First-principles data

Within OFR2, TiNi5Co [I4mm] (remark: doubtful: it includes the strain energy of another functional's geometry) is found to have a formation energy per atom of -0.05 eV atom⁻¹.
In4N3P [Cm] was studied in PBEsol, where its optical reflectivity at a wavelength of 589 nm equals 26.68 %, its refractive index n (λ = 589 nm) equals 3.015, its 589 nm extinction coefficient equals 0.573, its refractive index n (λ = 193 nm) equals 2.138 and its 193 nm extinction coefficient equals 1.904.
CaRbSbBr6 [P312] was studied in PBEsol0, where its calculated energy gap equals 4.55 eV.
Ti3Al4O12 [R-3] was studied in MACE-MPA-0 (machine-learned potential), where its atomic volume equals 9.6 A^3/atom.
ordered Hf0.5Zr0.5Mo2O8 [C2] ((001)-plane biaxial strain: +1%, cell clamped out of plane) was studied in r2SCAN, where its m_e* equals 1.64 m_0.
Within r2SCAN, AlCo6Mg5 [Immm] is found to have a formation energy per atom of 0.15 eV atom⁻¹.
Within PET-OMAD-S (machine-learned potential), BiGaCdTe [R3m] is found to have a stiffness matrix element C44 of 14.30 GPa, a Poisson's ratio (Voigt–Reuss–Hill average) of 0.321, a polycrystalline longitudinal elastic wave velocity v_l of 3.077 km/s, a transverse acoustic velocity v_T in polycrystalline form of 1.580 km/s and a Debye temperature from elastic constants of 164.5 K.
ordered Hf0.5Zr0.5 [P-6m2] (ε_biax = +3% in the (0001) plane) was studied in PBEsol, where its atomic volume equals 22.8 A^3/atom.
Within PET-OMat-S (machine-learned potential), FeRuSc4 [I422] (at 4 gigapascals) is found to have a Hill shear modulus of 25.02 GPa, a Hill-averaged Young's modulus of 69.19 GPa, a stiffness matrix element C11 of 131.7 GPa, a stiffness matrix element C12 of 87.25 GPa, a stiffness matrix element C13 of 67.79 GPa and a stiffness matrix element C33 of 175.7 GPa.
Within PBEsol, V2NbTaPbO11 [R3m] ((0001)-plane biaxial strain: +2%, cell clamped out of plane) (remark: doubtful) is found to have a hole conductivity effective mass (directional harmonic mean) of 2.153 m_0.
Ce2O2Cl5 [Cmmm] was studied in SevenNet-0 (machine-learned potential), where its formation energy per atom equals -2.25 eV atom⁻¹.
Within AM05, Sn2ScLa2 [Immm] is found to have a calculated energy gap of 0.00 eV.
Within rVV10, VMoNb2S8 [Pmm2] is found to have a net magnetic moment μ of 0.15 μ_B/atom.
Experimentally, PdSe2 (Pbca) has a volume of 21.20 Å³/atom (diffraction). Within HSE06, 1T-PdSe2 is found to have an atomic volume of 20.3 A^3/atom.
Within HSE06, GaCuBe2Te4 [I-42m] is found to have a formation energy per atom of -0.44 eV atom⁻¹.
Within r2SCAN, Sn2BaTe3 [P-3m1] is found to have an atomic volume of 36.3 A^3/atom.
cubic Al3Pu was studied in rVV10, where its atomic volume equals 19.4 A^3/atom.
Sn2H2Cl4 [P2_1/c] (ε_biax = +2% in the (001) plane) was studied in LDA, where its calculated E_g (direct) equals 3.104 eV.
Within vdW-DF-cx, InPd2Zr [P4/mmm] is found to have an average DOS within approximately ±0.2 eV of the Fermi level of 0.599 states/eV per atom, an average band velocity magnitude at E_F of 3.821 10⁵ m/s, a Hill shear modulus of 36.40 GPa, a Hill-averaged Young's modulus of 99.94 GPa, a stiffness matrix element C11 of 160.2 GPa and a stiffness matrix element C12 of 129.5 GPa.
α-Mg2V2O7 [P21/c] (-2% uniaxial strain along [010]) was studied in r²SCAN+D3(BJ)-ATM, where its calculated E_g (direct) equals 3.587 eV.
Ca2AsI [P3m1] (applied [0001]–[1-100] shear of +3.38%) was studied in GW (G0W0 from PBE), where its calculated energy gap equals 2.94 eV.
IrMnHf [Imma] was studied in BLYP, where its net magnetic moment μ equals 0.00 μ_B/atom.
As measured, unstrained Mn2BaAs2 (ThCr2Si2 type, I4/mmm) has an ordered moment of 3.9 μB (for Mn). Mn2BaAs2 [I4/mmm] (ε_biax = +2% in the (100) plane) was studied in PBEsol, where its average DOS within approximately ±0.2 eV of the Fermi level equals 0.190 states/eV per atom, its largest on-site spin moment equals 3.273 μ_B, its strain energy equals 5.638 meV per atom and its mean in-plane stress (negative in compression) equals 2.187 GPa.
Within PBEsol, Al3CuAs2S2 [P-4m2] is found to have a hole conductivity effective mass (directional harmonic mean) of 0.435 m_0, a Hill shear modulus of 36.17 GPa, a Hill-averaged Young's modulus of 94.30 GPa, a stiffness matrix element C11 of 143.9 GPa and a stiffness matrix element C12 of 36.67 GPa.